First-principles data

Within PW91, TiCoNiSi$_{2}$ [I$\bar{4}$m2, No. 119] (remark: doubtful: it includes the strain energy of another functional's geometry) is found to have a formation energy from the elements of -0.59 eV/atom.
K$_{2}$AuAs [Cmcm, No. 63] (+1% biaxial strain in the (001) plane) was studied in GGA-PBEsol, where its average volume per atom equals 29.1 A^3/atom.
ordered Cd$_{0.5}$Zn$_{0.5}$O [P$\bar{4}$m2, No. 115] (+0.75% uniaxial strain along [100]) was studied in CHGNet 0.3.0 (machine-learned potential), where its average volume per atom equals 14.6 A^3/atom.
ordered Mg$_{2}$Ge$_{0.5}$Si$_{0.5}$O$_{4}$ [P3m1, No. 156] (+1.6% uniaxial strain along [0001]) was studied in r²SCAN, where its theoretical minimum direct band gap equals 4.625 eV.
Measurements on unstrained Na3Sb (α, P63/mmc) find a band gap of 1.1 eV. Within PBE+D3(BJ), hexagonal trisodium antimonide [P6$_{3}$/mmc, No. 194] (-1.5% biaxial strain in the (0001) plane) is found to have a theoretical band gap of 0.60 eV.
Within LDA, SnTiO2Te [Pmm2] is found to have a formation energy from the elements of -1.58 eV/atom.
As measured, LiBO2 (P21/c) at ambient pressure has an optical gap of 7.56 eV (vacuum-UV transmission cutoff). α-lithium metaborate (at 6 GPa) was studied in HSE06@PBE, where its theoretical band gap equals 8.03 eV.
Within SevenNet-l3i5 (machine-learned potential), TaSbO$_{5}$ [I4mm, No. 107] is found to have an average volume per atom of 18.9 A^3/atom.